DFT results

With PW91, we obtain for Cr2MgSe4 (#227) a net spin moment of 0.86 μ_B/atom.
Calculations on Zn2MnLa (#123) (under biaxial strain of -2.25% in the (001) plane, other dimensions fixed) with DFT-r2SCAN yield a net spin moment of 0.88 μ_B/atom.
Calculations on NbTiO4 (#119) with DFT-PBEsol yield a net spin moment of 0.10 μ_B/atom.
With DFT-r2SCAN, we obtain for Ni4CdSrO8 (#44) a net spin moment of 0.00 μ_B/atom.
With PBE+U, we obtain for Mn3Rb2CsF9 (#194) a net spin moment of 0.00 μ_B/atom.
Calculations on full-Heusler GaMnCo2 ([110] axis strained uniaxially by +0.75%) with DFT-PBE yield a net spin moment of 1.03 μ_B/atom. In experiments on unstrained GaMnCo2 (L2_1 full Heusler, Fm-3m), the saturation moment per atom is 0.975 μB (single crystal, 50 K, vibrating sample magnetometry).
Calculations on monoclinic nickel(II) tungstate ([001] axis strained uniaxially by -1.2%) with DFT-r2SCAN yield a net spin moment of 0.33 μ_B/atom.
Calculations on V2AsP7 (#9) with DFT-PBE yield a net spin moment of 0.12 μ_B/atom.